How well do first-principles methods describe Li2AgSn2 (I41/amd)?

Lattice constant a
- calculated, DFT-PBEsol: 4.551 Å
- experiment: 4.563 Å (single crystal, single-crystal X-ray diffraction)

Lattice constant c
- calculated, DFT-PBEsol: 19.8 Å
- experiment: 20.182 Å (single crystal, single-crystal X-ray diffraction)